Task: estimate the PET-OMAD-S (machine-learned potential) result for TiPd2Zn (P4/mmm).
Answer: atomic volume 14.6 Å3/atom

Q: What does GGA-PBE give for HfO4Si (I4_1/amd, tetragonal)?
A: The atomic volume is 11.1 Å3/atom.
Experiment gives it a volume of 10.73 Å³/atom (diffraction).

Task: estimate the PET-OMAD-S (machine-learned potential) result for Mo2Si6W (C222, orthorhombic).
Answer: atomic volume 13.2 Å3/atom

Task: estimate the r2SCAN meta-GGA result for corundum-type Ga2O3.
Answer: atomic volume 9.6 Å3/atom
As measured, Ga2O3 (C2/m) has a volume of 10.44 Å³/atom (273 K, diffraction).

Q: What does rigid-ion Morse (force field) give for ordered Mg0.5Zn0.5O (R-3m, rhombohedral)?
A: The atomic volume is 9.3 Å3/atom.

Task: estimate the CHGNet 0.3.0+D3(BJ) (machine-learned potential) result for ZnSeO4 (P2/c).
Answer: atomic volume 10.3 Å3/atom

Task: estimate the PET-OMat-S (machine-learned potential) result for quartz-type GeO2.
Answer: atomic volume 14.4 Å3/atom
Experiment gives it a volume of 13.54 Å³/atom (298 K, diffraction).

Q: What does GGA-PBE give for BaPbSn2O6 (I-42m)?
A: The atomic volume is 14.2 Å3/atom.

Q: What does GGA-PBE give for AlN4Sc2Y (R3m, rhombohedral)?
A: The atomic volume is 11.5 Å3/atom.

Q: What does CHGNet 0.3.0 (machine-learned potential) give for CaCo2P2 (I4/mmm)?
A: The atomic volume is 14.0 Å3/atom.

Q: What does PET-OMat-S (machine-learned potential) give for Co3Ge2SeS (R3m)?
A: The atomic volume is 14.5 Å3/atom.

Q: What does GGA-PBEsol give for Sn2Ge5C (Pm)?
A: The atomic volume is 22.7 Å3/atom.